DFT results

crystal, symmetry, system, method, remark, bulk modulus K [GPa], experiment
BaSrS2O8, P-3m1, -, SevenNet-0 (machine-learned potential), -, 47, -
Mn5Pt, Cmmm, -, r²SCAN, -, 96, -
Li2HgGeS3Se, "P1, #1", "P1 configuration, 50% heteroatomic pairs", SevenNet-0 (machine-learned potential), -, 29, -
Nb6WFe, "Amm2, #38", -, PET-OMat-S (machine-learned potential), -, 184, -
Gd6Cu2ZnAg3, "I4mm, #107", -, r²SCAN, -, 67, -
FeNi7B4, Cmm2, -, PET-OMat-S (machine-learned potential), -, 249, -
TaVNi12In2, I4/mmm, -, PET-OMat-S (machine-learned potential), -, 180, -
Li2SiTe3, "Imm2, #44", -, MACE-MPA-0 (machine-learned potential), doubtful: the cell is unstable against strain in DFT, 20, -
Pd3Mn7, "C2/m, #12", -, PET-OMat-S (machine-learned potential), -, 94, -
Ti3NbRu3Co, "Amm2, #38", -, MACE-MPA-0 (machine-learned potential), -, 203, -
AgAu3Sn, C2/c, -, PBEsol, -, 127, -
TiO2-II, Pbcn, -, GFN1-xTB (tight binding), -, 147, bulk modulus 206 GPa (quasi-hydrostatic compression in a laser-heated diamond anvil cell)
Cu4FeAl5, P4/mmm, -, MACE-MPA-0 (machine-learned potential), -, 127, -
PbZnSSe, "R-3m, #166", -, PET-MAD-S 1.6 (machine-learned potential), -, 66, -
Ba2CoPtN, "P4/mmm, #123", cell parameters taken from Ca2CoPtN, r²SCAN, -, 200, -
HfZrAsP, P-6m2, -, PET-MAD-S 1.6 (machine-learned potential), -, 127, -
Li2CaMgCl6, R3, -, SevenNet-l3i5 (machine-learned potential), -, 31, -
Cs2CuAuCl2Br4, "I4/mmm, #139", -, MACE-MPA-0 (machine-learned potential), -, 12, -
Ba2CaMgCd2Sb2As2, "Cm, #8", -, PET-MAD-S 1.6 (machine-learned potential), -, 41, -
Sc6In2ON, P4/mmm, -, r²SCAN, -, 109, -
CsRbAgBi, Amm2, -, HSE06, -, 13, -
LuYIn6, "P4/mmm, #123", -, PET-OMAD-S (machine-learned potential), -, 61, -
Th2ZrO6, "P-3m1, #164", -, PBEsol, -, 211, -
La2LuSn2, "Immm, #71", -, PBEsol, -, 58, -
C4H4Br2HgN2, "C2/c, #15", -, r2SCAN+D3(BJ), -, 16, -
Al3Se2, "R-3m, #166", -, r²SCAN, -, 60, -
MgZrIrRh, "P-42m, #111", -, r²SCAN, -, 172, -
Hf2TaSnS8, P3m1, -, rVV10, -, 41, -
V2MoFe, "Fm-3m, #225", -, HSE06, -, 249, -
AuCu7, "Fm-3m, #225", -, WC, -, 168, -
Pb2SnS3, "Pmmn, #59", -, SOGGA, -, 57, -
Ni2AuIn4, "R-3m, #166", -, r²SCAN, -, 92, -